First-principles data

| Formula | Symmetry | Case | experiment | Method | V/N [Å³/atom] |
|---|---|---|---|---|---|
| Zn2SnSiAs4 | I-42m | - | - | PET-OMAD-S (machine-learned potential) | 23.1 |
| ZnTeO4 | #13 | - | - | PET-OMat-S+D3(BJ) (machine-learned potential) | 11.4 |
| ordered Mg0.5Cd0.5S | #123 | - | - | SevenNet-0 (machine-learned potential) | 19.6 |
| CaBr2 | #225 | - | CaBr2 (Pnnm): volume = 32.74 Å³/atom (diffraction) | MS-B86bl | 31.8 |
| VLiS3 | #8 | - | - | PET-MAD-S 1.6 (machine-learned potential) | 22.8 |
| AgLiAu6 | #65 | +1.5% uniaxial strain along [010] | - | HSE06 | 17.1 |
| ordered CdGeAs0.5P1.5 | #5 | -2% uniaxial strain along [100] | - | r2SCAN+rVV10 | 22.7 |
| ordered Al0.5In0.5P0.25As0.25Sb0.5 | #42 | - | - | LDA | 27.1 |
| ordered SrS0.5Se0.5 | #123 | -2.25% biaxial strain in the (110) plane | - | PBEsol | 27.1 |
| ordered SrZn0.5Cd0.5OTe | #8 | - | - | HSE06 | 25.1 |
| SnPb2CaTe4 | #123 | +1.2% biaxial strain in the (001) plane | - | r²SCAN | 34.6 |
| ordered Mg0.2Hg0.8Se0.8Te0.2 | #119 | +3.6% biaxial strain in the (001) plane | - | r²SCAN | 30.3 |